DFT results

With HSE06 hybrid DFT, we obtain for γ-TaNO a calculated band gap of 3.40 eV. In the lab, TaNO (C2/m) shows an optical gap of 2.15 eV (roughly, at an unstated temperature).

Calculations on TaGeSi in Fdd2 with r2SCAN+rVV10 yield a density of states within about 0.2 eV of the Fermi level of 0.257 states/eV per atom.

Calculations on Ta2Ga in P63/mmc with vdW-DF3-opt2 yield a calculated band gap of 0.00 eV.

Calculations on In2Te in R-3m (pressure: 8 GPa) with DFT (PBEsol) yield a lowest optical phonon at the zone centre (negative if imaginary) of 60.07 cm⁻¹.

Calculations on Ga3AlBAs5 in R3m with PET-MAD-S 1.6 (machine-learned potential) yield a bulk modulus of 73 GPa.

With optB88-vdW, we obtain for BaCuP in P63/mmc a volume of 23.8 Å³/atom.

Calculations on Ag2ZnI4 in I-4 with HISS+SOC yield a mean electron mass of 0.25 m_e.

Calculations on AgMnO2 in C2/m (-1% (100) biaxial strain) with r2SCAN meta-GGA (remark: not the ground state) yield a longest distance from O to its first shell of neighbours of 2.269 Å and a strain normal to the (100) plane of 1.179 %.

With r2SCAN meta-GGA, we obtain for B5N3PAs in Imm2 ([001]–[100] shear strain: +2.25%) a calculated smallest direct gap of 0.722 eV.

Calculations on PtSeTe in C2/m ([010]–[001] shear strain: +2.25%) with r2SCAN+SOC yield a calculated band gap of 0.00 eV.

Calculations on chalcopyrite silver gallium diselenide in I-42d (pressure: 3 GPa) with DFT (PBEsol) yield a volume of 23.2 Å³/atom. In experiments on AgGaSe2 (I-42d) at ambient pressure, the volume is 24.26 Å³/atom (diffraction).

With SevenNet-0 (machine-learned potential), we obtain for MnTe in P42/mnm (remark: not the ground state) a volume of 33.6 Å³/atom. In the lab, MnTe (P63/mmc) shows a volume of 25.08 Å³/atom (diffraction).

Calculations on Cu2CdSiS2Te2 in C2 with DFT-LDA yield an energy of formation of -0.35 eV/atom.

Calculations on In4AlSb5 in Imm2 with PET-OMAD-S (machine-learned potential) yield a shear modulus (Hill average) of 20.85 GPa, a Young's modulus (Hill average) of 53.53 GPa, a Poisson's ratio (Hill average) of 0.283, a Vickers hardness (empirical estimate) of 3.149 GPa, a longitudinal speed of sound in a polycrystal of 3.559 km/s and a transverse speed of sound in a polycrystal of 1.957 km/s.

Calculations on In2Ga3BAs6 in Pmm2 with DFT (PBEsol) yield a lowest optical phonon at the zone centre (negative if imaginary) of 37.01 cm⁻¹.

With GFN1-xTB (tight binding), we obtain for wurtzite boron monophosphide (uniaxial [11-20] strain of +1.6%) a lowest optical phonon at the zone centre (negative if imaginary) of 190.6 cm⁻¹.

With r2SCAN meta-GGA, we obtain for LaCu4In in Cmmm an energy of formation of -0.22 eV/atom.

With r2SCAN meta-GGA, we obtain for AlB4P4Sb in I-4 a density of 3.650 g/cm³, a mean distance to the nearest neighbour of 2.052 Å, a lattice constant a of 7.664 Å, a lattice constant c of 4.893 Å and a mean distance from the Al site to its 4 nearest neighbours of 2.319 Å.

With sX-LDA, we obtain for SnCd2SSe2 in P3m1 a calculated band gap of 0.16 eV.

Calculations on SrNb2Pt2 in I4/mmm with r2SCAN+SOC yield an energy of formation of -0.39 eV/atom.

Calculations on Rb2CaThSe4 in P2/m with r2SCAN+rVV10 (remark: doubtful) yield a hole mass (harmonic mean over directions) of 1.186 m_e.

With DFT (PBEsol), we obtain for Al3P2As in I-4m2 a calculated band gap of 1.35 eV.

Calculations on Na4OBrI in I4mm with DFT (PBEsol) yield an energy of formation of -1.43 eV/atom.

With MACE-MPA-0 (machine-learned potential), we obtain for ZnHgSe2 in Cm (uniaxial [001] strain of +2%) a volume of 27.3 Å³/atom.

With DFT (PBEsol), we obtain for B4CO4 in I-4 a static permittivity of 7.3.

Calculations on Y3Ru2In in P4/mmm (+2% (110) biaxial strain) with HSE06 hybrid DFT (remark: without LO-TO splitting) yield a top optical phonon of 214 cm-1.

With PET-OMAD-S (machine-learned potential), we obtain for Si2CN4 in Aea2 a volume of 13.4 Å³/atom.

With DFT (PBEsol), we obtain for ZnGa2SiAs4 in I-42m (remark: without LO-TO splitting) a top optical phonon of 379 cm-1.

With r2SCAN meta-GGA, we obtain for RuRh2Pt in I-4m2 (+1.5% axial strain along [001] at fixed cross-section) a density of states within about 0.2 eV of the Fermi level of 1.188 states/eV per atom, a mean Fermi velocity of 4.559 10⁵ m/s, an energy relative to the unstrained cell of 4.339 meV/atom and a uniaxial stress, positive in tension of 6.543 GPa.

Calculations on LaNiBi in F-43m with WC yield a calculated band gap of 0.38 eV.

With HSE06 hybrid DFT, we obtain for Be4TeO7 in F-43m a calculated band gap of 3.51 eV.

With HSE06 hybrid DFT, we obtain for B3 aluminium arsenide (remark: doubtful: it includes the strain energy of another functional's geometry) an energy of formation of -0.64 eV/atom. In experiments on it, the formation enthalpy is -116.3 kJ/mol, or -0.6027 eV/atom (298.15 K).